| Compound | Symmetry | Case | measured | Method | Remark | Result |
|---|---|---|---|---|---|---|
| ordered W<sub>0.25</sub>Mo<sub>0.75</sub>Se<sub>2</sub> | Pmm2 | - | - | HSE06@PBE | - | calculated smallest direct gap 1.571 eV |
| half-Heusler HfPtGe | - | - | - | LDA | - | birefringence (extraordinary less ordinary index) 0.000 |
| Mg4SnSiO8 | F-43m | - | - | PBE+D3 | - | formation energy -2.46 eV/atom |
| ZrSnS2Se2 | - | sheet | - | PBEsol | - | work function 6.18 eV |
| ordered PbS<sub>0.25</sub>Se<sub>0.75</sub> | P-6m2 | - | - | HSE06 | - | calculated band gap 1.72 eV |
| MnI<sub>2</sub> | P-3m1 | pressurized to 2 GPa | - | rev-vdW-DF2 | not the ground state; without LO-TO splitting | highest zone-center phonon 185 cm-1 |
| BaZn<sub>2</sub>Sn<sub>2</sub> | P4/nmm | under biaxial strain of +2% in the (001) plane | - | PBEsol | doubtful | density of states within about 0.2 eV of the Fermi level 0.332 states/eV per atom |
| Cs3ZnBr5 | I4/mcm | -1.5% biaxial strain in the (001) plane | - | PBEsol | - | electron effective mass 0.37 m_e |
| La<sub>6</sub>PbSn | P4/mmm | - | - | PBE+SOC | - | calculated band gap 0.00 eV |
| NbBr<sub>4</sub> | C2/m | - | volume = 28.93 Å³/atom (298 K, diffraction) | r2SCAN+D3(BJ) | - | volume 28.9 Å³/atom |
| Sr<sub>2</sub>ScBiO<sub>6</sub> | C2/c | - | - | PBEsol | - | electron effective mass 0.54 m_e |
| ordered ZrS<sub>0.25</sub>Se<sub>1.75</sub> | Pm | - | - | rev-vdW-DF2 | - | volume 25.3 Å³/atom |
| ordered Ta<sub>0.4</sub>Nb<sub>0.6</sub>P | Amm2 | - | - | PET-OMAD-S (machine-learned potential) | - | volume 15.5 Å³/atom |
| B1 HfC | - | under biaxial strain of -2% in the (001) plane | - | PBE | - | lowest optical phonon at the zone centre (negative if imaginary) 394.5 cm⁻¹ |
| ordered Mg<sub>0.5</sub>Zn<sub>0.5</sub>O | Pmn2<sub>1</sub> | - | - | PBEsol | - | static dielectric constant 7.3 |
| Cu<sub>2</sub>PbSnS<sub>5</sub> | P3m1 | pressurized to 1 GPa | - | rev-vdW-DF2 | - | volume 19.0 Å³/atom |